First-principles data

Calculations on hemimorphite (Zn4Si2O7(OH)2·H2O) with r²SCAN yield an energy of formation of -1.88 eV per atom. When it is measured, the formation enthalpy is -3865 kJ/mol for Zn4Si2H4O10 (298.15 K, melt solution calorimetry).
Calculations on Mg2NiTa2O8 [C2/c] with r²SCAN (remark: the magnetic order is undecided) yield a net moment of 0.15 μB per atom.
With r²SCAN, we obtain for Rb2Ta3Br9 [C2/m] an energy of formation of -1.33 eV per atom.
Calculations on CaBi2O5 [Pbca] with r²SCAN+rVV10 yield a shear modulus of 41 GPa and a Young's modulus of 105 GPa.
Calculations on Lu2NiSn2 [C2/m] with r²SCAN+rVV10 yield a net moment of 0.00 μB per atom.
With r²SCAN+rVV10, we obtain for Cu2MgSiSe2S2 [Pmn21] a shear modulus of 27 GPa and a Young's modulus of 73 GPa.
Calculations on LuNiSi2 [Cmcm] with r²SCAN yield a net moment of 0.00 μB per atom.
Calculations on CdI2-type MgI2 with r²SCAN with the gap of HSE06, with independent particles yield a highest principal refractive index at 1310 nm of 2.13.
Calculations on HfAs2 [Pnma] with r²SCAN yield a bulk modulus of 122 GPa.
With r²SCANh, we obtain for Ruddlesden–Popper Sr4Ti3O10 a net moment of 0.00 μB per atom.
Calculations on Li2Ni2N [P4/mmm] with r²SCAN yield an energy of formation of -0.27 eV per atom.
With r²SCAN+rVV10, we obtain for Zn5Te4S [Imm2] a net moment of 0.00 μB per atom.
With r²SCAN+rVV10, we obtain for Cu2In2Se3S(110) [C2] a surface energy of 0.58 J/m².
With r²SCAN, we obtain for LaVN3(111) [C2/m] a surface energy of 0.77 J/m².
Calculations on CdBe4Te5 [I-4m2] (temperature: 300, mass of: Cd, mass: 9.0) with Boltzmann equation in r²SCAN+rVV10, with Cd's mass set to 9 yield a mean lattice thermal conductivity at 300 K by the Boltzmann equation in r2SCAN, with one element's mass changed of 21.62 W/(m K), a lattice thermal conductivity in its best direction at 300 K by the Boltzmann equation in r2SCAN, with one element's mass changed of 26.37 W/(m K), a lattice thermal conductivity in its worst direction at 300 K by the Boltzmann equation in r2SCAN, with one element's mass changed of 12.10 W/(m K), a ratio of the best direction's lattice thermal conductivity to the worst's at 300 K by the Boltzmann equation in r2SCAN, with one element's mass changed of 2.18, a mean lattice thermal conductivity with one isotope of each element at 300 K by the Boltzmann equation in r2SCAN, with one element's mass changed of 26.23 W/(m K) and a mean width of the phonons, as a share of their frequency, at 300 K by the Boltzmann equation in r2SCAN, with one element's mass changed of 0.53 %.
With r²SCAN+rVV10, we obtain for HfZrSeS5 [Pm] a volume of 21.3 Å³ per atom.
Calculations on BaAg3Al5(100) [Cmcm] with r²SCAN yield a work function of 3.94 eV.
With r²SCAN, we obtain for Cr3N2(11-23) [R-3c] a surface energy of 1.61 J/m².
With r²SCAN, we obtain for LaCu2Ge2 [I4/mmm] a volume of 18.1 Å³ per atom.
Calculations on As2Se2S [C2/m] with derived from AMSET without the carriers' screening of phonons (r²SCAN's bands fitted to HSE06's, with spin-orbit coupling), and from the phonons' Boltzmann equation (r²SCAN+rVV10) yield a peak figure of merit with holes at 300 K for the calculated lattice of 0.13.
With r²SCAN, we obtain for rocksalt ScSe [Fm-3m] a spin polarisation of the current, negative for the minority spin of 0.00 %, a lowest plasma frequency of any direction of 6.03 eV, a highest plasma frequency of any direction of 6.03 eV, a resistivity times mean free path of 9.6 10⁻¹⁶ Ω m², a resistivity times mean free path, along the best axis of 9.6 10⁻¹⁶ Ω m² and a resistivity times mean free path, along the worst axis of 9.6 10⁻¹⁶ Ω m².
With at 0 K, r²SCAN+rVV10, we obtain for Te2SO7 [Pmn21] a largest clamped Pockels coefficient r of 9.30 pm/V, a largest clamped n³r of 70.8 pm/V and a clamped n³r over the permittivity along the field in the best direction of 4.54 pm/V.
Calculations on MgBeTe2 [Pna21] with an optimally tuned hybrid with spin-orbit coupling yield a calculated band gap of 3.60 eV.
Calculations on Bi4Te3S3 [R3m] (temperature: 600, bands: hse06) with Boltzmann transport at a constant relaxation time (r²SCAN's bands fitted to HSE06's, with spin-orbit coupling) yield a Seebeck coefficient without doping at 600 K of -20 μV/K.
With the bands' velocities (r²SCAN, with PBEsol's spin-orbit correction), we obtain for SrPt3As [P4mm] a plasma energy in r2SCAN of 4.39 eV.
Calculations on inverse trirutile V2WO6(210) with r²SCAN yield a surface energy of 1.19 J/m².
Calculations on PrY3Zn2 [P21/m] with r²SCAN (remark: 4f moments left out) yield a net moment of 0.00 μB per atom.
With r²SCAN, we obtain for KGaTe2 [I4/mcm] a bulk modulus of 21 GPa.
With r²SCAN, we obtain for V3B4(112) [Immm] a surface energy of 3.05 J/m².
Calculations on Bi3Se4 [R-3m] with r²SCAN+rVV10 yield a spin polarisation of the current, negative for the minority spin of 0.00 %, a root-mean-square Fermi velocity of 5.40 10⁵ m/s, a lowest plasma frequency of any direction of 1.83 eV, a resistivity times mean free path of 30.4 10⁻¹⁶ Ω m², a resistivity times mean free path, along the best axis of 24.7 10⁻¹⁶ Ω m² and a resistivity times mean free path, along the worst axis of 55.9 10⁻¹⁶ Ω m².
With r²SCAN, we obtain for Tc7Ni9 [I4/mmm] a shear modulus of 107 GPa and a Young's modulus of 282 GPa.
Calculations on PrMo2Si2C [P4/mmm] with PBEsol yield a resistivity at 300 K of a square wire 8 nm wide of 53.7 μΩ cm.